formula & symmetry & case & theory & remark & result & experiment \\
\hline
Mo2CoIr2Si4 & Imm2 & - & DFT-PBEsol & - & density of states N(E) averaged over approximately EF ± 0.4 eV 0.522 states/eV per atom; excess enthalpy over a mechanical mixture of Imm2 Mo2Co3Si4 and Imm2 Mo2Ir3Si4 24.12 meV/atom & - \\
perovskite calcium ferrate(IV) & Pnma, orthorhombic & - & DFT-PBEsol & - & density of states N(E) averaged over approximately EF ± 0.4 eV 0.355 states/eV per atom; electron spin polarization in an energy window around EF -30.46 %; largest single-site spin moment (m_max) 2.551 μB & ordered moment 3.5 μB (for Fe, the larger of two Fe moments, in a spiral model, at 15 K, by neutron diffraction, on a powder) \\
Ru2NbZr(110) & Fm-3m, cubic & 6.7 Å film & DFT-PBEsol & - & surface energy σ 2.20 J m-2 & - \\
Ti2PSb & P63/mmc & Sn substituting for Sb, 1 in 8 & DFT-HSE06 & - & substitution energy 0.89 eV & - \\
HgSr2P2 & Cmc21, orthorhombic & - & DFT-PBEsol & - & calculated widest band gap in the vicinity of the Fermi level 0.423 eV; calculated HOMO-LUMO gap 0.423 eV & - \\
Ge2Si5 & C2/m, monoclinic & - & SCAN & - & calculated widest band gap in the vicinity of the Fermi level 0.725 eV; calculated HOMO-LUMO gap 0.725 eV & - \\
BaAg2F12 & P-4m2 & - & mBEEF & doubtful & hole effective mass mh* harmonically averaged over directions 5.311 mₑ & - \\
Al5GaAs5Sb & P3m1, trigonal & Al_Ga⁰, 48-atom cell, from the pure elements & GAM & - & formation energy E_f 0.96 eV & - \\
CrLaF6 & Fm-3m, cubic & Cr_La⁰, 32-atom cell, from the pure elements & BEEF-vdW & doubtful: it includes the strain energy of another functional's geometry & formation energy E_f 7.96 eV & - \\
AlInSc4 & P-6m2, hexagonal & - & DFT (LDA) & - & density of states N(E) averaged over approximately EF ± 0.2 eV 1.406 states/eV per atom & - \\
zinc blende magnesium selenide & F-43m, cubic & Ni_Mg, 1 in 27 & DFT-r2SCAN & - & net spin magnetic moment per cell 2 μB; largest single-site spin moment (m_max) 1.401 μB & - \\
Al3AuSc2(10-10) & P63/mmc, hexagonal & 9.3 Å film & DFT-HSE06 & doubtful: it includes the strain energy of another functional's geometry & surface energy σ 1.35 J m-2 & - \\
PtPdNa2K2As4 & C2/m, monoclinic & - & DFT-r2SCAN & - & formation energy -0.62 eV atom⁻¹ & - \\
molybdenum diphosphide & Cmc21, orthorhombic & Cr_Mo, 1 in 12 & SOGGA & - & substitution energy 0.51 eV & - \\
AlIn2Sr2(001) & C2/m, monoclinic & 10.5 Å film & DFT-PBEsol & - & density of states N(E) averaged over approximately EF ± 0.2 eV 0.578 states/eV per atom & - \\
Heusler GaNi2Hf(110) & - & 4.2 Å film & DFT-r2SCAN & - & work function φ 4.02 eV & - \\
TaRuCu2 & I4/mmm & - & DFT-PBEsol & - & lowest Γ-point phonon frequency excluding acoustic modes (imaginary reported as negative) 141.6 cm⁻¹ & - \\
ZrBi3Ag3S8 & R-3m, rhombohedral & - & DFT-r2SCAN & - & formation energy -0.60 eV atom⁻¹ & - \\
CuZnGaSe3 & Cm & (010) surface, 7.9 Å film & DFT-r2SCAN & - & surface energy σ 0.39 J m-2 & - \\
GaZn2CuSr(100) & Imm2, orthorhombic & 8.5 Å film & r2SCAN+D3(BJ)-ATM & - & density of states N(E) averaged over approximately EF ± 0.2 eV 0.544 states/eV per atom & - \\
AlGaP2 & P21/m, monoclinic & V_P⁰ (next to 1 Al, 2 Ga and 1 P), 32-atom cell, from the pure elements & PET-OMat-S (machine-learned potential) & - & formation energy E_f 2.48 eV & - \\
Ni2Co5Rh & Pmmn, orthorhombic & - & vdW-DF2 & doubtful: it includes the strain energy of another functional's geometry & formation energy 0.10 eV atom⁻¹ & - \\
RhClI2 & - & Te_I in a sheet, 1 in 16 & DFT-HSE06 & doubtful & electron affinity 4.92 eV & - \\
SnPd4Mn2Sb & R-3m, rhombohedral & Bi_Sb, 1 in 4 & DFT (LDA) & doubtful: it includes the strain energy of another functional's geometry & substitution energy 0.71 eV & - \\
Ga3ZnPt4La2 & P-4m2, tetragonal & La_Ga⁰ (5-fold site), 30-atom cell & DFT-r2SCAN & - & density of states N(E) averaged over approximately EF ± 0.4 eV 0.592 states/eV per atom & - \\
D022 tantalum trialuminide & - & Li_Ta, 1 in 9 & DFT-HSE06 & - & substitution energy 1.55 eV & - \\
HfNbCoSi2 & C2/m & (010) surface, 3.8 Å film & DFT-HSE06 & doubtful: it includes the strain energy of another functional's geometry & surface energy σ 2.64 J m-2 & - \\
Bi4Sb2Se9 & P-1, triclinic & - & r2SCAN+D3(BJ) & - & average electron effective mass 0.15 mₑ & - \\
CuRu3Y2 & R-3m, rhombohedral & Y_Cu⁰, 24-atom cell, from the pure elements & PET-OMat-S (machine-learned potential) & - & formation energy E_f 1.77 eV & - \\
Zr2Co2Al & Immm & (010) surface, 10.4 Å film & EAM (force field) & - & surface energy σ 1.55 J m-2 & - \\
InCu2Gd(110) & Fm-3m, cubic & 9.3 Å film & DFT-PBEsol & - & magnetization M 1.80 μB per atom & - \\
GaTi3C(100) & P4/mbm, tetragonal & 11.6 Å film & mBEEF & doubtful: it includes the strain energy of another functional's geometry & surface energy σ 2.28 J m-2 & - \\